NH4AsO2 (P21/c): calculated and measured properties

Volume. Calculations give 9.22 Å³/atom with r2SCAN+rVV10. Experiment gives 9.80 Å³/atom (293 K, diffraction) and 9.55 Å³/atom (100 K, diffraction).